DFT results

| formula | space group | case | measured | functional | remark | result |
|---|---|---|---|---|---|---|
| SbNbCl8 | C2/m | at 1 GPa | - | PBE+D3(BJ) | - | volume per atom 25.2 Å³ per atom |
| YScN2 | P4/mmm | - | - | LAK | doubtful | effective mass of electrons 0.27 m_0 |
| TaNbP2 | P-6m2 | - | - | GGA-PBE | - | electronic DOS in a window of about ±0.2 eV centered on the Fermi energy 0.187 states/eV per atom; mean magnitude of the group velocity on the Fermi surface 3.297 10⁵ m/s; G_Hill 121.4 GPa; isotropic Young's modulus in the Voigt–Reuss–Hill (VRH) scheme 301.0 GPa; second-order elastic constant C11 279.5 GPa; second-order elastic constant C12 112.6 GPa |
| In2GaAlO6 | Cm | +1% biaxial strain in the (001) plane | - | LAK | - | effective mass of electrons 0.26 m_0 |
| TaCo3 | R-3m | at 5 GPa | - | RPBE | - | electronic DOS in a window of about ±0.4 eV centered on the Fermi energy 1.004 states/eV per atom |
| PdNiS2 | Pmm2 | in the PdPtS2 lattice | - | GGA-PBEsol | - | mean nearest-neighbor separation 2.267 Å; ⟨d_NN⟩ (Ni site, 4-fold coordination) 2.255 Å |
| Hf2SSe2Te | P3m1 | P3m1-type order, 10% pairs of dissimilar atoms | - | GGA-PBE | doubtful: it includes the strain energy of another functional's geometry | formation energy -1.31 eV atom⁻¹ |
| cubic lead titanate | Pm-3m | - | PbTiO3 (P4mm): bulk modulus = 81.56 GPa | GGA-PBE | - | bulk modulus K 173 GPa |
| GeSi5N8 | Pm | -0.75% biaxial strain in the (100) plane | - | GGA-PBE | - | calculated energy band gap 4.18 eV |
| molybdenum ditelluride | - | 2D sheet | - | HSE | - | calculated minimum direct band gap 1.685 eV |
| InSb2AlN4 | P3m1 | - | - | GGA-PBE | - | D_calc 5.667 g/cm³; mean nearest-neighbor separation 2.099 Å; lattice parameter a 3.362 Å |
| rocksalt cadmium oxide | - | - | volume = 12.94 Å³/atom (diffraction) | GGA-PBEsol | - | volume per atom 13.0 Å³ per atom |